Formula & Symmetry & Case & Method & Remark & Result & experiment \\
\hline
Ti$_2$ScYO$_6$ & P$\bar{3}$m1 & - & PBEsol & - & formation energy per atom -3.37 eV atom⁻¹ & - \\
LiSiNO & Pca2$_1$ & -2.4% uniaxial strain along [010] & r2SCAN+D3(BJ)-ATM & - & calculated minimum direct energy gap 6.555 eV & - \\
TiSi & Cmmm & +4.5% biaxial strain in the (001) plane & r2SCAN & - & DOS near E$_F$ (about ±0.2 eV) 0.592 states/eV per atom; E$_{strained}$ − E$_{unstrained}$ 34.11 meV/atom; mean in-plane stress σ$_∥$ (positive = tensile) 7.769 GPa & - \\
Ga$_2$NP & P$\bar{3}$m1 & - & rev-vdW-DF2 & - & DOS near E$_F$ (about ±0.2 eV) 0.264 states/eV per atom & - \\
PtCo$_6$Fe & P4/mmm & +0.75% biaxial strain in the (110) plane & PBEsol & - & volume 11.4 Å^3/atom & - \\
Zn$_6$K$_2$O$_7$ & P4$_2$/mnm & +0.75% biaxial strain in the (100) plane & SevenNet-l3i5 (machine-learned potential) & - & volume 13.8 Å^3/atom & unstrained Zn6K2O7 (P42nm): volume 13.20 Å³/atom (diffraction) \\
Al$_2$In$_3$As$_5$ & Cm & - & MACE-MPA-0+D3(BJ) (machine-learned potential) & - & formation energy per atom -0.26 eV atom⁻¹ & - \\
Au2ClI & Amm2 & - & rev-vdW-DF2 & - & density ρ 9.987 g/cm^3; mean nearest-neighbour distance 2.736 angstrom; a-axis length 3.968 angstrom; unit-cell edge length b 4.413 angstrom; lattice parameter c 10.57 angstrom; Au-site bond distance averaged over the first neighbor shell 2.979 angstrom & - \\
Sc2Ge2O7 & Fd-3m & -1.6% biaxial strain in the (111) plane & rigid-ion Morse (force field) & - & E$_{strained}$ − E$_{unstrained}$ 4.785 meV/atom; mean in-plane stress σ$_∥$ (positive = tensile) -4.862 GPa & - \\
InBAlN3 & P21 & -2.4% uniaxial strain along [010] & PBEsol & - & a-axis length 5.351 angstrom; unit-cell edge length b 4.721 angstrom; lattice parameter c 5.352 angstrom; density ρ 5.511 g/cm^3; mean nearest-neighbour distance 1.730 angstrom; min. B–1NN distance 1.583 angstrom & - \\
TiC & Fm$\bar{3}$m & on the lattice of HfC & LDA & - & mean nearest-neighbour distance 2.289 angstrom; mean distance d$_{avg}$ of the 6 nearest atoms from the Ti site 2.289 angstrom & - \\
InBN$_2$ & R3m & - & PET-OMat-S (machine-learned potential) & without LO-TO splitting & highest optical phonon frequency at Γ 1141 1/cm & - \\
VTaN$_2$ & P4/mmm & - & optB88-vdW & - & volume 10.0 Å^3/atom & - \\
Sc2SeTe2 & - & sheet, +3% uniaxial strain in its plane, at right angles to a shortest lattice vector, other dimensions held & HSE06 & - & calculated VBM–CBM gap 1.52 eV & - \\
body-centered tetragonal Sn & I4/mmm & +1.2% biaxial strain in the (110) plane & GFN1-xTB (tight binding) & doubtful: it relaxed to a cell whose proportions differ from the given one's by over 8% & volume 20.2 Å^3/atom & unstrained Sn (I4/mmm): volume 29.51 Å³/atom (diffraction) \\
InGaSb2N4 & Pm & on the lattice of InGaAl2N4 & r2SCAN & - & mean nearest-neighbour distance 1.950 angstrom; mean distance d$_{avg}$ of the 4 nearest atoms from the Sb site 2.138 angstrom & - \\